DFT results

Task: estimate the r2SCAN+rVV10 result for a (11-20)-oriented surface of CrMoCN in P3m1, #156 (8.3 Å thick layer).
Answer: electronic DOS in a window of about ±0.2 eV centered on the Fermi energy 0.487 states/eV per atom

Measurements on CdTiO3 (Pnma) find a band gap of 2.8 eV (powder, diffuse reflectance).
Task: estimate the HSE06 result for cadmium titanium oxide in Pmc2_1, #26.
Answer: calculated widest band gap in the vicinity of the Fermi level 3.962 eV and calculated highest occupied to lowest unoccupied eigenvalue gap 3.962 eV

Task: estimate the PBEsol result for a (110)-oriented surface of MnFe3CoNi in P4mm, #99 (3.5 Å thick layer).
Answer: maximum local spin moment 3.642 μ_B

Q: What does HSE06 give for VSn in P6/mmm, #191 (remark: doubtful: it includes the strain energy of another functional's geometry)?
A: The E_f is -0.14 eV/atom.